First-principles data

| compound | symmetry | system | theory | remark | result | measured |
|---|---|---|---|---|---|---|
| monoclinic ordered HfSe₁.₇₅Te₀.₂₅ | Pm | phosphorus-for-selenium substitution (site 4 of 7), substituted fraction x = 1/14 | PBE | doubtful: it includes the strain energy of another functional's geometry | substitution energy 1.78 eV | - |
| monoclinic ordered Si₂.₅Ge₁.₅C | Cm | neutral germanium vacancy defect (site 2 of 3), 30-atom simulation cell | r2SCAN | - | mean density of states in a window of roughly ±0.4 eV centred on EF 0.137 states/eV per atom | - |
| stishovite (SiO2) | P42/mnm | (110) surface, 6.0 Å film | PET-MAD-S 1.6 (machine-learned potential) | - | surface energy 1.07 J/m^2 | SiO2 (phase not stated): mean surface energy 0.287 J/m² (surface free energy in vacuo) |
| α-ZrSi | Pnma | neutral oxygen interstitial, 32-atom simulation cell | PBE | - | mean density of states in a window of roughly ±0.4 eV centred on EF 0.338 states/eV per atom | - |
| vacancy-ordered double perovskite SnCs₂Cl₆ | - | (111)-oriented surface, film thickness 12.4 Å | LDA | - | CBM depth below vacuum 4.63 eV | - |
| triclinic ordered Sb₂Se₁.₅Te₁.₅ | P-1 | neutral tellurium vacancy defect (6-fold site), 30-atom simulation cell | PBEsol | - | average nearest-neighbor outward relaxation at the defect site -0.167 Å; maximum host-atom displacement 0.303 Å | - |
| trigonal Te | P3121 | - | PBEsol | - | unit-cell parameter a 4.303 Å; unit cell dimension c 5.950 Å | a = 4.457, c = 5.929 Å (selenium type, hexagonal) |
| GeSSe | - | Ta substituting for Ge (next to 2 S and 4 Se) in a sheet, 1 in 16 | PBEsol | - | computed energy gap between occupied and unoccupied states 0.000 eV | - |
| HfTa3O8 | Pmmm | - | PBE | doubtful: it includes the strain energy of another functional's geometry | ΔEf -2.78 eV atom⁻¹ | - |
| chalcopyrite AgGaS2 | I-42d | (110) surface, 8.2 Å film | vdW-DF | - | E_vac − E_VBM 5.95 eV | - |
| diamond-cubic Ge | Fd-3m | - | GFN1-xTB (tight binding) | - | volume 24.4 Å3/atom | volume 22.63 Å³/atom (diffraction) |
| rhombohedral BiSnSbTe₄ | R3m | 2D slab, number of layers: 1 | HSE06 | - | computed bandgap energy 0.91 eV | - |
| Zr₂Cu | - | (001) surface slab, t ≈ 11 Å, outermost Zr atoms replaced with Ti | PBEsol | - | net spin moment 0.53 μB per atom | - |
| trigonal GeSi₂C₂Sn | P3m1 | - | MACE-MPA-0 (machine-learned potential) | - | elastic modulus C44 26.46 GPa | - |
| corundum-type In2O3 | R-3c | (0001) surface, 9.8 Å film | PBEsol | doubtful: it includes the strain energy of another functional's geometry | surface energy 1.12 J/m^2 | - |
| CdHgSTe | R3m | (11-20) surface, 8.7 Å film | PBEsol | - | computed bandgap energy 0.92 eV | - |
| rhombohedral GaAl₃In₄Se₁₂ | R3 | neutral indium vacancy defect (site 3 of 4), 40-atom simulation cell, with respect to the elemental phases | PET-OMat-S (machine-learned potential) | - | formation energy 3.18 eV | - |
| GaS | - | neutral sulfur antisite on the gallium site in a sheet, S-rich case, periodic cell with 36 atoms | SevenNet-l3i5 (machine-learned potential) | - | formation energy 1.36 eV | - |
| 2H-WS₂ | - | nitrogen-for-sulfur substitution, (0001)-oriented, in-plane biaxial strain of +2%, 1 of 16 sites doped | LDA | - | computed energy gap between occupied and unoccupied states 0.000 eV | - |
| TiAs | P63/mmc | (11-20) surface, 9.0 Å film | PBE | doubtful: it includes the strain energy of another functional's geometry | surface energy 1.41 J/m^2 | - |
| CoNi3GeSi3 | Pm | neutral Ge-on-Ni antisite (next to 2 Co, 2 Ge, 2 Ni and 4 Si), 32-atom cell, from the pure elements | PBEsol | - | formation energy 2.76 eV | - |
| fcc Pd | - | - | PBEsol | doubtful: the average over energy may be far from the value at the Fermi level itself, and can even change the other way | mean density of states in a window of roughly ±0.4 eV centred on EF 1.653 states/eV per atom | - |
| trigonal Al₃CuNi | P3m1 | - | PBE | - | mean density of states in a window of roughly ±0.2 eV centred on EF 0.199 states/eV per atom | - |
| tetragonal GeO₂ | P4₃2₁2 | - | LDA | doubtful: it includes the strain energy of another functional's geometry | ΔEf -1.85 eV atom⁻¹ | GeO2 (phase not stated): formation enthalpy -138.7 kcal/mol (crystalline) |
| Ga2AlN3 | Imm2 | Sn substituting for Ga, 25% Sn | LDA | - | computed largest Eg near the Fermi energy 1.661 eV; computed energy gap between occupied and unoccupied states 0.000 eV | Ga2AlN3 (alloy, P63mc): band gap 4.09 eV (film, photoluminescence peak) |
| orthorhombic ordered W₀.₅Mo₀.₅Te₂ | Pmn2₁ | 2D slab, number of layers: 1 | PBE+D3(BJ) | - | energy of cleavage 0.58 J/m^2 | - |
| CoPtNi | Imm2 | (010) surface, 3.6 Å film | PBE | - | surface energy 2.15 J/m^2 | - |
| trigonal ordered PtS₀.₇₅Se₁.₂₅ | P3m1 | iodine-for-sulfur substitution (site 1 of 3), substituted fraction x = 1/9 | vdW-DF-C09 | - | mean density of states in a window of roughly ±0.4 eV centred on EF 0.267 states/eV per atom | - |
| monoclinic SnTi₂ZrTe₈ | P2/m | 2D slab, number of layers: 1 | PBE+D3(BJ) | - | energy of cleavage 0.52 J/m^2 | - |
| triclinic In₆P₅Sb | P1 | neutral phosphorus antisite on the indium site (site 5 of 6), 36-atom simulation cell | PBEsol | - | computed largest Eg near the Fermi energy 0.361 eV; computed energy gap between occupied and unoccupied states 0.361 eV | In6P5Sb (alloy, F-43m): band gap 1.03 eV (film, 10 K, fit to optical absorption spectrum) |
| Ge3Si3N8 | P-6 | C substituting for N (next to 3 Ge), 1 in 16 | optB86b-vdW | doubtful: it includes the strain energy of another functional's geometry | substitution energy 2.76 eV | - |
| chalcopyrite In₀.₅Ga₀.₅P | I-42d | (110)-oriented surface, film thickness 4.0 Å | SevenNet-l3i5 (machine-learned potential) | - | surface energy 0.53 J/m^2 | - |